Computed values

When the TiVO4 (100) surface in No. 65 (12.8 Å thick film) is calculated with r2SCAN+D3(BJ)-ATM (remark: doubtful: differences from other cells or methods may come from unequal k-meshes, smearings or other settings), the largest atomic spin magnetic moment is 0.754 μ_B.

We ran GGA-PBEsol on a (110) film of BeFeNiSi (about 8 Å thick, with Mg for the outermost Be) (remark: doubtful) and found that its largest atomic spin magnetic moment is 0.829 μ_B.

We ran GGA-PBE on Ti substituting for Ga (site 3 of 3) in GaAlAs2 in P3m1 (1 in 9) and found that its largest atomic spin magnetic moment is 0.712 μ_B.

When MnBiSbTe4 in R3m is calculated with SCAN, the largest atomic spin magnetic moment is 4.311 μ_B.

We ran GGA-PBE on V substituting for Ti in pre-perovskite PbTiO3 in I4/m (25% V) (remark: doubtful) and found that its largest atomic spin magnetic moment is 0.664 μ_B.

We ran GGA-PBE on LaGd3O6 in No. 6 and found that its largest atomic spin magnetic moment is 6.780 μ_B.

When a neutral Ca vacancy in Na2CaOF2 in P4/mmm (24-atom cell) is calculated with GGA-PBEsol, the largest atomic spin magnetic moment is 0.317 μ_B.

In experiments on LaErO3 (Pnma), the ordered moment is 6.78 μB (for Er, 1.5 K, neutron powder diffraction). We ran GGA-PBE on LaErO3 in P3m1 and found that its largest atomic spin magnetic moment is 2.868 μ_B.

We ran LAK on the wolframite nickel tungstate (001) surface (5.0 Å thick film) and found that its largest atomic spin magnetic moment is 1.708 μ_B.

When MoVS3Te in Pm is calculated with PBE+D3(BJ), the largest atomic spin magnetic moment is 0.279 μ_B.

We ran r²SCAN on a neutral vacant germanium site (site 2 of 3) in ordered Ge1.5Si1.5N4 in No. 6 (28 atoms per supercell) (remark: doubtful) and found that its largest atomic spin magnetic moment is 0.677 μ_B.

When the BaFe2P2O8 (100) surface in No. 2 (12.1 Å thick film) is calculated with GGA-PBE, the largest atomic spin magnetic moment is 3.608 μ_B.

We ran GGA-PBEsol on molybdenum replacing niobium (site 1 of 2) in LaYNb2O8 in No. 5 (substituted fraction x = 1/4) (remark: doubtful) and found that its largest atomic spin magnetic moment is 0.715 μ_B.

We ran HSE on ScCrFeCoO6 in No. 146 and found that its largest atomic spin magnetic moment is 3.999 μ_B.

When Ba2CoO4 (P21/c) is measured, the ordered moment is 2.69 μB (for Co, at 5 K, by neutron diffraction, on a single crystal). When Ba2CoO4 in No. 62 is calculated with r²SCAN (remark: not the ground state), the largest atomic spin magnetic moment is 2.905 μ_B.

We ran LDA on LaTi2BiO6 in No. 25 and found that its largest atomic spin magnetic moment is 0.000 μ_B.

We ran HSE on ZnNi2O4 in No. 88 and found that its largest atomic spin magnetic moment is 0.915 μ_B.

When a neutral Si vacancy in Zn2SiO4 in I-42d (28-atom cell) is calculated with r²SCAN (remark: doubtful), the largest atomic spin magnetic moment is 0.757 μ_B.

We ran r²SCAN on titanium replacing indium (4-fold site) in In2CS in No. 156 (1 in every 18, with +1% equibiaxial strain parallel to (0001) in the ordered crystal's frame) and found that its largest atomic spin magnetic moment is 0.539 μ_B.

When FeIrAl2 in No. 225 is calculated with RPBE, the largest atomic spin magnetic moment is 0.077 μ_B.

We ran GGA-PBEsol on a neutral vacant scandium site (site 4 of 4) in YSc4Al2N7 in No. 8 (42 atoms per supercell) and found that its largest atomic spin magnetic moment is 0.099 μ_B.

When Gd2LuScO6 in No. 14 is calculated with GGA-PBE, the largest atomic spin magnetic moment is 6.785 μ_B and the mixing energy relative to GdScO3 and GdLuO3 in the Pnma structure is 5.572 meV/atom.

We ran r²SCAN on WTi3O8 in No. 65 and found that its largest atomic spin magnetic moment is 0.432 μ_B.

We ran HSEsol on a neutral vacant tellurium site (next to 3 Mn and 1 Zn) in MnZnTe2 in No. 160 (28 atoms per supercell) (remark: not the ground state) and found that its largest atomic spin magnetic moment is 4.534 μ_B.